Simulation summary

Pb3S2Te in I4/mmm, -1% uniaxial strain parallel to [001]
functional: PET-OMat-S (machine-learned potential)
energy relative to the unstrained structure: 1.063 meV per atom
uniaxial normal stress (compression negative): -1.138 GPa

ordered Si0.5Ge0.5 in P-3m1
functional: DFT-PBE
volume per atom: 22.1 Å³/atom

copper gold antimonide (CuAu2Sb2) in I4/mmm
functional: DFT-PBEsol
electronic density of states near the Fermi level (within about 0.2 eV): 0.477 states/eV per atom

lead hafnium tantalum oxide (Pb2HfTaO6) in P4/mmm
functional: DFT (LDA)
E_f: -2.64 eV atom⁻¹

strontium tin titanium oxide (Sr3SnTi2O9) in P4/mmm
functional: DFT-PBE
remark: doubtful
hole effective mass (harmonic mean over directions): 1.126 m₀

CSi in P3m1
functional: rev-vdW-DF2
volume per atom: 11.1 Å³/atom
experiment: CSi (27-layer polytype, R3m): volume = 10.34 Å³/atom (diffraction)

defect chalcopyrite Al2CdS4 in I-4, +1% equibiaxial strain in (110)
functional: DFT-PBEsol
energy relative to the unstrained structure: 1.006 meV per atom
average in-plane stress (tensile positive): 0.826 GPa

Au8S in F-43m
functional: DFT (LDA)
remark: doubtful: it includes the strain energy of another functional's geometry
energy per atom referenced to the Immm structure: 75.39 meV per atom

HfTaCrN3 in Imm2
functional: DFT-PBEsol
volumetric mass density: 12.30 g/cm³
average nearest-neighbor distance ⟨dNN⟩: 2.119 Å
unit cell dimension a: 3.063 Å
b-axis length: 4.359 Å
length of lattice vector c: 9.170 Å
average Cr-site bond length (6 nearest neighbors): 2.141 Å

LiH2N in P42/ncm
functional: PBE+D3(BJ)
unit cell dimension a: 3.564 Å
length of lattice vector c: 8.769 Å
volumetric mass density: 1.369 g/cm³
average nearest-neighbor distance ⟨dNN⟩: 1.291 Å
experiment: LiH2N (I-4): density = 1.178 g/cm³ (290.65 K)

ordered K0.5Li0.5S in P6_3/mmc
functional: GW (G0W0@PBE)
calculated band gap Eg: 2.69 eV

Li2O6TeZr in R3
functional: TPSS
remark: doubtful: it includes the strain energy of another functional's geometry
E_f: -2.16 eV atom⁻¹